First-principles data

Crystal & Space group & Case & observed & Functional & Remark & Result \\
\hline
MnFeNi6 & P4/mmm & Pd_Ni defect (next to 2 Fe, 2 Mn and 8 Ni), 1 out of 24 & - & DFT-r2SCAN & - & substitution energy 0.2 eV \\
Ni4CuAl3 & P4/mmm & neutral Ni_Cu defect, 32-atom cell, chemical potentials of the pure elements & - & DFT-HSE06 & doubtful: it includes the strain energy of another functional's geometry & formation energy 0.3 eV \\
FePt4Ni3 & I4/mmm & (100) surface, 5.7 Å film & - & EAM (force field) & - & surface energy 2.5 J/m2 \\
B2 ThSe & - & - & ThSe (Fm-3m): volume 25.35 Å³/atom (diffraction) & DFT-PBEsol & - & volume 23 Å³/atom \\
V3Rh7 & C2/m & (100) slab, film thickness 13.3 Å & - & DFT-r2SCAN & - & surface energy 2.6 J/m2 \\
tetragonal AgGaS2 & - & (110) slab, film thickness 4.0 Å & - & DFT-PBEsol & - & mean distance to the nearest neighbour 2.264 Å; distance between the film's outermost nuclei 3.078 Å; shortest distance between two atoms 2.206 Å \\
Cd2Zn2SSe3 & Amm2 & Al_Cd defect, 1 out of 8 & - & DFT (LDA) & doubtful: it includes the strain energy of another functional's geometry & substitution energy 0.1 eV \\
CaNiAgGe & P4/nmm & (100) slab, film thickness 5.9 Å & - & SevenNet-l3i5 (machine-learned potential) & - & surface energy 0.6 J/m2 \\
GeSi11 & Fmm2 & neutral V_Si defect (site 8 of 8), in the germanium-rich limit, using a cell of 36 atoms & - & vdW-DF3-opt1 & - & formation energy 3.3 eV \\
Pd5Ag7 & C2/m & (100) slab, film thickness 6.4 Å & - & EAM (force field) & - & surface energy 1.3 J/m2 \\
PtAl4Si & R-3m & - & - & HISS & - & density of states within about 0.4 eV of the Fermi level 0.277 states/eV per atom \\
Sr8Sb5Te & I-4 & neutral Sr vacancy (site 2 of 2), 28-atom cell & - & DFT-HSE06 & - & density of states within about 0.4 eV of the Fermi level 0.532 states/eV per atom \\
RuBiSb & P21/c & (010) surface, 10.2 Å film & - & r2SCAN+rVV10 & - & calculated band gap 0.0 eV \\
VO & - & (11-20) film, ~9 Å thick, outermost O replaced by Se & - & DFT-PBEsol & - & density of states within about 0.2 eV of the Fermi level 0.764 states/eV per atom; spin polarisation near the Fermi level 0.14 %; largest spin moment on one atom 0.216 μB \\
Rb2Cd2OSe2 & C2/m & (010) surface, 4.3 Å film & - & DFT-r2SCAN & - & calculated band gap 1.8 eV \\
Pt3Ag2 & P-3m1 & (0001) slab, film thickness 11.8 Å & - & DFT-r2SCAN & - & density of states within about 0.2 eV of the Fermi level 0.495 states/eV per atom \\
TiRuPtAl & P4mm & Zr_Ti defect, 1 out of 8 & - & rev-vdW-DF2 & doubtful: it includes the strain energy of another functional's geometry & substitution energy 0.3 eV \\
Cd8S7Se & Pmm2 & Zn_Cd defect (site 2 of 6), 1 out of 16 & - & HSE12 & - & calculated widest gap near the Fermi level 2.292 eV; calculated gap between filled and empty levels 2.292 eV \\
Ti3Cu2Al4 & C2/m & (010) slab, film thickness 8.5 Å & - & DFT-r2SCAN & - & density of states within about 0.2 eV of the Fermi level 0.715 states/eV per atom \\
VMo2CrN4 & P-6m2 & - & - & mBEEF & doubtful: it includes the strain energy of another functional's geometry & formation energy -0.5 eV/atom \\
PtSnMoS6 & P312 & sheet, 1 monolayer & - & r2SCAN+rVV10 & - & electron affinity 5.6 eV \\
Zn5S3Se2 & Imm2 & (100) slab, film thickness 3.9 Å & - & DFT-PBEsol & - & calculated band gap 2.7 eV \\
Ag2Cu3NiSn2 & Pm & neutral Ag_Cu defect (site 3 of 3), calculated in a cell of 32 atoms & - & SOGGA & - & density of states within about 0.4 eV of the Fermi level 0.371 states/eV per atom \\
BeV2O6 & C2 & neutral vanadium interstitial, calculated in a cell of 36 atoms & - & DFT-HSE06 & - & largest shift of a host atom 1.615 Å \\